{"compound": "monoclinic Cd1 O7 Si2 Sn1", "space_group": "C2, monoclinic", "method": "PBE", "effective mass of electrons [m_0]": 0.36}
{"compound": "rhombohedral Bi1 La1 O6 Sc2", "space_group": "R3, rhombohedral", "method": "PBEsol", "E_form [eV atom⁻¹]": -3.0}
{"compound": "trigonal In1 Li1 Te2", "space_group": "P3m1, trigonal", "system": "(11-20) facet, d_slab = 11.3 Å", "method": "HSE06", "EA [eV]": 4.2}
{"compound": "HfSnO4", "space_group": "Cmmm", "system": "(010) surface, 6.8 Å film", "method": "PBEsol", "average nearest-neighbour interatomic distance [angstrom]": 1.991, "slab thickness between the outermost nuclei [angstrom]": 6.432, "minimum nearest-neighbour distance [angstrom]": 1.926}
{"compound": "trigonal Hg1 Se1 Te1 Zn1", "space_group": "P3m1, trigonal", "method": "LDA", "calculated bandgap energy [eV]": 0.0}
{"compound": "tetragonal Ge2 W1", "space_group": "I4/mmm, tetragonal", "system": "(1 0 1) facet, d_slab = 9.3 Å", "method": "PBE", "workfunction [eV]": 4.7}
{"compound": "monoclinic Mg1 O2 Zn1", "space_group": "Cm, monoclinic", "system": "(0 1 0) facet, d_slab = 8.3 Å", "method": "LDA", "E_vac − E_VBM [eV]": 6.1}
{"compound": "lithium niobite (LiNbO2)", "system": "(11-20) facet, d_slab = 5.7 Å", "method": "HSE06", "EA [eV]": 2.4}
{"compound": "B20 RuSi", "measured": "band gap 0.26 eV (electrical transport)", "method": "HSE06", "remark": "doubtful: the step to a band edge, which was taken from another method's bands, may not hold here", "calculated bandgap energy [eV]": 0.7}
{"compound": "trigonal Mg1 S3 Zn2", "space_group": "P3m1, trigonal", "method": "PBEsol", "lattice constant a [angstrom]": 3.849, "cell length c [angstrom]": 18.97}
{"compound": "matlockite-type BaFCl", "system": "neutral missing Cl atom (VCl), supercell of 24 atoms", "method": "HSE06@PBE", "calculated max. energy gap near EF [eV]": 5.200, "calculated highest occupied to lowest unoccupied eigenvalue gap [eV]": 1.096, "total magnetization of the cell [μ_B]": 1, "highest spin moment of any atom [μ_B]": 0.016}
{"compound": "tetragonal Al1 N2 Sc1", "space_group": "P4/mmm, tetragonal", "system": "(1 1 0) facet, d_slab = 12.8 Å", "method": "LDA", "γ_surf [J/m^2]": 1.3}